compound & symmetry & case & theory & remark & result & observed \\
\hline
β-CoGa & - & - & PBEsol & - & near-Fermi-level density of states (DOS, window half-width ≈ 0.4 eV) 0.623 states/eV per atom & - \\
cubic LiCa$_{4}$B$_{3}$N$_{6}$ & Im$\bar{3}$m, #229 & Si substituting for B (SiB), substitution level 1/6 & r2SCAN & - & calculated maximum gap around the Fermi energy 0.898 eV; calculated energy gap between occupied and unoccupied states 0.898 eV & - \\
BiSb$_{3}$Te$_{6}$ & - & slab cut parallel to the (010) plane, about 8 Å thick, orientation given in the ordered crystal's axes, with selenium in place of the outermost tellurium & HSE06 & - & ionization potential (IP) 5.2 eV & - \\
monoclinic BaMnAs$_{2}$O$_{8}$ & C2/m, #12 & - & PBEsol & not the ground state & largest on-site spin moment 2.462 μ_B & - \\
tetragonal Au$_{4}$Cu$_{3}$ & I4/mmm, #139 & (100) facet, 4.4 Å thick film & r2SCAN & - & electron work function 4.7 eV & - \\
MgCdZnS3 & Imm2 & (100) surface, 7.9 Å film & HSE06 & - & electron affinity χ 3.4 eV & - \\
scheelite-type barium molybdate(VI) & - & Sn substituting for Mo (SnMo), substitution level 1/8 & HSE06 & - & calculated maximum gap around the Fermi energy 3.882 eV; calculated energy gap between occupied and unoccupied states 0.579 eV; net spin magnetization integrated over the cell 2 μ_B; largest on-site spin moment 0.406 μ_B & undoped BaMoO4 (scheelite, I41/a): optical gap 4.3 eV (powder, solid-state synthesis at 900 C, crystallite size 154 nm, UV-Vis absorption) \\
tetragonal Rh$_{4}$PdAl$_{5}$ & P4/mmm, #123 & (110) facet, 8.3 Å thick film & r2SCAN & - & near-Fermi-level density of states (DOS, window half-width ≈ 0.2 eV) 0.454 states/eV per atom & - \\
monoclinic MnCu$_{2}$Zn$_{6}$ & C2/m, #12 & (010) facet, 3.8 Å thick film & PBEsol & not the ground state & calculated bandgap 0.0 eV & - \\
rhombohedral Y$_{8}$BTe$_{4}$S$_{3}$ & R$\bar{3}$m, #166 & C substituting for S (CS), substitution level 1/6 & PET-MAD-S 1.6 (machine-learned potential) & - & substitutional energy 3.1 eV & - \\
orthorhombic Mg$_{8}$Au$_{3}$Bi$_{2}$ & Cmmm, #65 & - & r2SCAN & - & cell parameter a 9.052 Å; b-axis length 14.60 Å; lattice parameter c 4.529 Å & - \\
orthorhombic Sr$_{2}$Cu & Pnma, #62 & - & PBEsol & - & near-Fermi-level density of states (DOS, window half-width ≈ 0.4 eV) 0.841 states/eV per atom & - \\
monoclinic Zn$_{3}$Mo$_{2}$O$_{9}$ & P2$_{1}$/m, #11 & vanadium substituting for Zn (site 2 of 3), substitution level 1/6 & PBEsol & doubtful: two programs disagree under PBEsol & largest on-site spin moment 2.014 μ_B & - \\
tetragonal Mg$_{5}$ZnGa$_{4}$ & P4/mmm, #123 & - & rMS-RPBEl & doubtful: it includes the strain energy of another functional's geometry & E$_{f}$ -0.1 eV atom⁻¹ & - \\
Mn3Co7 & P4/mmm & - & HSE06 & not the ground state; doubtful & spin polarization near the Fermi level -45.76 % & - \\
trigonal Ba$_{5}$Ta$_{4}$O$_{15}$ & P$\bar{3}$m1, #164 & - & HSE06 & - & atomic volume 14 Å3/atom & volume 14.23 Å³/atom (diffraction) \\